Simulation summary

| Crystal | Space group | Functional | Result | observed |
|---|---|---|---|---|
| SrPd₂In₂ | Pnma, no. 62 | DFT (r2SCAN) | electric field gradient Vzz at Sr 2.35 ×10²¹ V/m²; electric field gradient asymmetry η at the strontium nucleus 0.40; size of the Sr NMR quadrupolar coupling CQ 17.3 MHz; highest nuclear quadrupole resonance frequency of strontium 2.85 MHz | - |
| Sr₂NiH₅ | I4mm, no. 107 | DFT (r2SCAN) | net spin moment 0.00 Bohr magnetons per atom | - |
| CuV₆O₁₅ | P1, no. 1 | r2SCAN+U | electron effective mass mn* (density of states) 8.0 m_e; effective density of states in the conduction band at 300 K 5.6e+20 cm^-3; CB1–CB2 separation within the CBM spin channel 0.34 eV; spin splitting between the conduction band edges 0.02 eV; hole mass 43 m_e; m*_DOS,h 11 m_e | - |
| KNa₃Pa₂Se₆ | C2/m, no. 12 | r2SCAN+rVV10 | theoretical min. direct gap 0.71 eV; theoretical SOC-corrected band gap 0.54 eV | - |
| C6H18N2O6P2 | P21/c | r2SCAN+rVV10 | mean atomic volume 8.1 Å3/atom | volume 8.35 Å³/atom (110 K, diffraction) |
| TlOsOCl₄ | C2/m, no. 12 | r2SCAN+rVV10 | net spin moment 0.00 Bohr magnetons per atom | - |
| K₂PbThTe₄ | P2/m, no. 10 | r2SCAN+rVV10 shifted to the HSE06 gap | theoretical onset energy in excess of the band gap Eg 0.63 eV; direct-transition absorption onset at α = 10 × 10⁴ cm⁻¹ 2.78 eV; optical absorption coefficient for vertical transitions at a wavelength of 589 nm 0.11 per μm; theoretical maximum power conversion efficiency of a 0.5 μm thick solar cell from direct absorption 11.9 % | - |
| Hf10VSb5 | I422 | DFT (r2SCAN) | mean atomic volume 21.1 Å3/atom | - |
| Cs2Pm2PuS6 | C2/m | r2SCAN+rVV10 shifted to the HSE06 gap | long-wavelength index of refraction 2.13; ε_inf 4.56; 589 nm refractive index 2.27; long-wavelength birefringence 0.184; optical birefringence at 589 nm 0.276; direct-transition absorption onset at α = 1 × 10⁴ cm⁻¹ 2.52 eV | - |
| CsSmO2 | P63/mmc | DFT (r2SCAN) | CBM effective mass 0.50 m_e | - |
| TaNbRh2Sn2 | Pm | DFT (r2SCAN) | K/G 2.39; longitudinal wave velocity 5.18 km/s; transverse wave speed cT 2.68 km/s; mean sound speed 3.00 km/s; θ_Debye 332 K; amorphous limit of the lattice thermal conductivity 0.81 W m⁻¹ K⁻¹ | - |
| Hf₂TaAl | P4/mmm, no. 123 | DFT (r2SCAN) | closest Hf–Al contact distance 2.98 Å; closest Hf–Ta contact distance 2.98 Å | - |
| CuCr(NH₃)₄O₄ | C2/c, no. 15 | r2SCAN+U+rVV10 | average Bader volume per Cu atom 10.1 Å³; average Bader volume per Cr atom 7.5 Å³; average Bader volume per O atom 17.3 Å³; average Bader volume per N atom 14.6 Å³; average Bader volume per H atom 3.0 Å³ | - |
| K₃TcH₈ | I4̄2m, no. 121 | DFT (r2SCAN) | energy above the ground-state hull 0.0 meV per atom; cohesive energy per atom 2.60 eV atom⁻¹; mass density 2.37 g/cm^3 | - |
| BaNb8O14 | Pbam | r2SCAN shifted to the HSE06 gap | long-wavelength index of refraction 3.22; ε_inf 10.3; 589 nm refractive index 3.23; long-wavelength birefringence 0.415; optical birefringence at 589 nm 0.430; direct-transition absorption onset at α = 1 × 10⁴ cm⁻¹ 0.90 eV | - |
| YInSeS | P6̄m2, no. 187 | r2SCAN+rVV10 | 4d-projected electron count per Y site in the occupied bands 1.8; 5s-projected electron count per In site in the occupied bands 1.8; indium 5s band centre (filled states only, valence band top at zero) -3.55 eV; 5p-projected electron count per In site in the occupied bands 1.0; 4p-projected electron count per Se site in the occupied bands 4.6; selenium 4p band centre (filled states only, valence band top at zero) -2.92 eV | - |
| Fe5GaP | P4/mmm | DFT (r2SCAN) | free-carrier plasma frequency 2.75 eV; √⟨v_F²⟩ 2.59 ×10⁵ m/s; electrical resistivity times electron MFP 18.4 ×10⁻¹⁶ Ω m²; ωp,min 2.04 eV; maximum plasma frequency 3.04 eV; ρλ product along the best axis 15.2 ×10⁻¹⁶ Ω m² | - |
| GaZr₄N₂S | P6̄m2, no. 187 | DFT (r2SCAN) | ρλ product along the least favorable axis 47.0 ×10⁻¹⁶ Ω m² | - |
| Ni5Pt | P-62m | DFT (r2SCAN) | DOS(EF) 1.38 per eV per atom | - |
| BaCuOsO₅ | C2/c, no. 15 | r2SCAN+U | average Bader volume per Ba atom 22.6 Å³; average Bader volume per Cu atom 12.8 Å³; average Bader volume per Os atom 9.6 Å³; average Bader volume per O atom 12.9 Å³ | - |
| Li4Sc3GaS8 | R-3m | DFT (r2SCAN) | energy above the ground-state hull 64 meV per atom; cohesive energy per atom 4.56 eV atom⁻¹; mass density 2.88 g/cm^3 | - |
| Cd₂CoF₆ | P4₂/mnm, no. 136 | r2SCAN+U | mean Co spin magnetic moment including the spin polarization it induces 3 μ_B | - |
| Ni₂PdPt₅ | P1, no. 1 | DFT (r2SCAN) | size of the spin moment per nickel atom with spin-orbit interaction included 1.10 μ_B; size of the spin moment per palladium atom with spin-orbit interaction included 0.19 μ_B; size of the spin moment per platinum atom with spin-orbit interaction included 0.27 μ_B; total spin magnetization with SOC 3.58 μB per formula unit | - |
| CrFe3 | Cmmm | DFT (r2SCAN) | real part of the dielectric function at 633 nm -1.1; imaginary part of the relative permittivity at 633 nm 27 | - |